formula & symmetry & method & remark & formation energy from the elements [eV atom⁻¹] & experiment \\
\hline
NaLaTi2O6 & Cmmm & PW91 & doubtful: it includes the strain energy of another functional's geometry & -3.18 & - \\
Sn2Ge2Te3Se & Cm & GGA-PBEsol & - & -0.22 & - \\
CsCl-type TiCo & - & GGA-PBEsol & doubtful: it includes the strain energy of another functional's geometry & -0.36 & formation enthalpy -82.6 kJ/mol, or -0.428 eV/atom (298 K, direct synthesis calorimetry) \\
monoclinic Sn2Ge2S5Se3 & Cm, No. 8 & SevenNet-l3i5 (machine-learned potential) & - & -0.25 & - \\
cubic Li3Cd & Fm-3m, No. 225 & PET-OMat-S (machine-learned potential) & - & -0.19 & - \\
tetragonal CrNbO4 & I41md, No. 109 & GGA-PBEsol & - & -2.43 & - \\
orthorhombic CaZrO3 & Imma, No. 74 & SevenNet-l3i5 (machine-learned potential) & - & -3.23 & CaZrO3 (Pnma): formation enthalpy -1767 kJ/mol (298 K, Kubaschewski's thermochemical tables) \\
rhombohedral GaAlO3 & R-3, No. 148 & DFT-LDA & doubtful: it includes the strain energy of another functional's geometry & -2.85 & - \\
monoclinic HfVTe4 & P2/m, No. 10 & vdW-DF-cx & doubtful: it includes the strain energy of another functional's geometry & -0.54 & - \\
triclinic SnSi3 & P1, No. 1 & GGA-PBEsol & - & 0.18 & - \\
monoclinic TaW & C2/m, No. 12 & GGA-PBEsol & - & -0.08 & - \\
trigonal Au5CuSn6 & P-3m1, No. 164 & r²SCAN & doubtful: it includes the strain energy of another functional's geometry & -0.12 & - \\